DFT (LDA) run on Ga4InP2Sb3 (Imm2) finished: average volume per atom = 25.6 Å³ per atom
HSE06+D3(BJ) run on AlSb (F-43m), (110) surface, 8.7 Å film finished: electron affinity = 3.98 eV [experiment: electron affinity 3.65 eV (single crystal, (110) face, photoelectric threshold minus gap)]
DFT (PBEsol) run on AlScN2 (P3m1), (11-20)-oriented surface, 10.0 Å slab finished: calculated bandgap = 2.23 eV
DFT (r2SCAN) run on Zn2SSe (R3m), neutral vacancy on the Zn sublattice (next to 3 S and 1 Se), 28-atom supercell, referenced to the pure elements finished: E_form = 4.13 eV
DFT (PBEsol) run on Fe3Y (R-3m), Co substitutional on Fe (site 1 of 3), 11.1% Co substitution finished: lattice constant a = 4.991 Å, c = 23.88 Å, ⟨d⟩ from the doped site to its 7 NNs = 2.477 Å, volume change per atom = 0.351 %
SCAN run on Li3Bi (P63/mmc), (0001) surface, 16.9 Å film finished: valence band maximum below the vacuum level = 3.07 eV [experiment: Li3Bi (Fm-3m): ionisation energy 3.6 eV (photoemissive threshold)]
LAK run on TiHfS4 (Pc), Cl substitutional on S (site 4 of 4), substituted fraction x = 1/16 (remark: doubtful: it includes the strain energy of another functional's geometry) finished: ΔE_sub = -0.72 eV
RPBE run on MnYAs2 (P4/nmm) finished: mean density of states in a window of roughly ±0.2 eV centred on EF = 0.456 states/eV per atom, spin polarization P close to the Fermi level = 2.87 %, highest spin moment of any atom = 2.072 μB
DFT (PBE) run on α-quartz SiO2 (P3221) finished: calculated lowest direct bandgap = 6.112 eV [experiment: SiO2 (P42/mnm): optical gap 8.75 eV (single crystal, 290 K, optical absorption threshold)]
PBE+D3(BJ) run on SnHfTe3S (Pm), isolated sheet, 2-layer finished: energy of cleavage = 0.38 J m⁻²
DFT (r2SCAN) run on TeSe3 (Im-3m) finished: mean density of states in a window of roughly ±0.4 eV centred on EF = 0.539 states/eV per atom
DFT (r2SCAN) run on Ni5Ba2Ge4 (C2/m), (100)-oriented surface, 16.2 Å slab (remark: doubtful) finished: mean density of states in a window of roughly ±0.2 eV centred on EF = 0.494 states/eV per atom
DFT (r2SCAN) run on AlInB2Sb4 (Cm), (010)-oriented surface, 6.1 Å slab (remark: doubtful: the gap is so narrow that the bands may be crossed or inverted) finished: calculated bandgap = 0.14 eV
hybrid DFT (HSE06) run on Sn2GeSi7 (Imm2) finished: calculated largest gap near EF = 0.495 eV, calculated ε(lowest unoccupied) − ε(highest occupied) = 0.495 eV
rev-vdW-DF2 run on Sn4Pt (Ccce) (remark: doubtful) finished: mean density of states in a window of roughly ±0.2 eV centred on EF = 0.314 states/eV per atom
PET-OMat-S (machine-learned potential) run on Pb4SSe3 (R-3m), Bi substituting for Se (site 1 of 2), 1 in 12 finished: ΔE_sub = 2.05 eV
PBE+D3(BJ) run on NbHfS4 (P2/m) finished: lattice constant a = 5.725 Å, b-axis length = 3.440 Å, c = 5.995 Å, ρ = 5.621 g/cm3, average distance from each atom to its closest neighbor = 2.484 Å, conventional unit-cell parameter β = 90.16 °
DFT (PBE) run on zirconia, slab model of the (100) surface, ~8 Å thick, outermost O replaced by S finished: valence band maximum below the vacuum level = 6.45 eV
DFT (PBE) run on MoWGeSi3 (P4mm) finished: mean density of states in a window of roughly ±0.4 eV centred on EF = 0.161 states/eV per atom
DFT (PBEsol) run on Ti2HfCN2 (P-3m1), (10-10) surface, 5.4 Å film finished: mean density of states in a window of roughly ±0.2 eV centred on EF = 0.534 states/eV per atom
DFT (PBEsol) run on NiPtCo (Imm2) finished: formation energy = -0.07 eV atom⁻¹
DFT (PBE) run on C54 titanium disilicide finished: mean density of states in a window of roughly ±0.4 eV centred on EF = 0.356 states/eV per atom
PET-OMat-S (machine-learned potential) run on AlAuTe2 (P3m1), (11-20)-oriented surface, 4.4 Å slab finished: surface energy γ = -0.01 J m⁻²
DFT (LDA) run on CoRu3Mo3 (R3m), (11-20)-oriented surface, 6.7 Å slab (remark: doubtful) finished: E_vac − EF = 4.10 eV
DFT (PBEsol) run on TaBaS3 (P63/mmc), (10-10)-oriented surface, 11.8 Å slab (remark: doubtful) finished: mean density of states in a window of roughly ±0.2 eV centred on EF = 0.296 states/eV per atom
DFT (PBE) run on half-Heusler MgLiAs, neutral antisite Mg on the Li sublattice, periodic cell with 48 atoms (remark: doubtful: the moment doesn't fit the electron count, so bands are partly filled on this k-mesh) finished: M_tot per cell = 0.701 μB, highest spin moment of any atom = 0.004 μB
PBE+D4 run on SrSi (Cmcm) finished: mean density of states in a window of roughly ±0.2 eV centred on EF = 0.371 states/eV per atom
DFT (PBE) run on RhRuO4 (P21/c) finished: minimum distance between any two atoms = 1.944 Å
DFT (LDA) run on beta-Cu2HgI4 (I-42m), (101) surface, 16.7 Å film (remark: doubtful: it includes the strain energy of another functional's geometry) finished: surface energy γ = 0.18 J m⁻²
PBE+D3(BJ) run on palladium diarsenide (I4/mmm), isolated sheet, layer number N = 1 finished: average distance from each atom to its closest neighbor = 2.716 Å, distance between the outermost atomic planes = 3.663 Å, lattice constant a = 2.836 Å
DFT (r2SCAN) run on Zn4CdMgO6 (Pmm2), neutral Zn self-interstitial, 24-atom supercell, referenced to the pure elements (remark: doubtful: it includes the strain energy of another functional's geometry) finished: E_form = 2.67 eV
DFT (LDA) run on SnGeSe2 (P21/m) finished: calculated lowest direct bandgap = 0.672 eV